Calculated properties

orthorhombic SrF2; HSE06; calculated electronic band gap: 9.42 eV
MgVB4 (space group Immm), no spin; r2SCAN; formation energy: -0.43 eV atom⁻¹
SrNi2O5 (space group #2), no spin; r²SCAN+rVV10; formation energy: -1.58 eV atom⁻¹
Na2CuNiCl6 (space group P21/c); r²SCAN+rVV10; maximum local magnetic moment: 1.54 μB; magnetisation μ0M: 0.00 T
RbMn2AsS (space group #107); r²SCAN+rVV10; magnetization M: 0.00 μ_B/atom
Li4MoO5 (space group #2); r2SCAN; elastic shear modulus: 57 GPa; Young's modulus E: 141 GPa
LiMnCl3 (space group P6322); r²SCAN+U; ρ: 2.82 g/cm3
Sc3Ru2Ag3Zn4 (space group P4/mmm); r2SCAN; elastic shear modulus: 46 GPa; Young's modulus E: 122 GPa
Mn6Be7 (space group #139); r2SCAN; calculated electronic band gap: 0.00 eV
HfGeO4 (space group #88); PBE; cell volume per atom: 10.6 Å^3/atom [measured: volume = 10.34 Å³/atom (diffraction)]
SrBeSi2N4 (space group #190); an optimally tuned hybrid (PBE-based, with a spin-orbit correction); calculated energy difference ΔEg between the smallest direct and fundamental band gaps using the optimally tuned (OT) hybrid: 0.00 eV
La2Pt2H (space group #38), no spin; r2SCAN; cell volume per atom: 20.6 Å^3/atom
Th2N2Po (space group #139); HSE06; calculated electronic band gap: 1.97 eV
Bi2IBr (space group C2/m); r²SCAN+D4; cell volume per atom: 38.9 Å^3/atom
Ir2HfSi (space group #63); r2SCAN; ρ: 16.03 g/cm3; cohesive energy of the solid: 7.32 eV atom⁻¹; Fermi-level density of states: 0.57 per eV per atom
Cs4Co2Fe2O9 (space group #147); r²SCAN+rVV10; formation energy: -1.59 eV atom⁻¹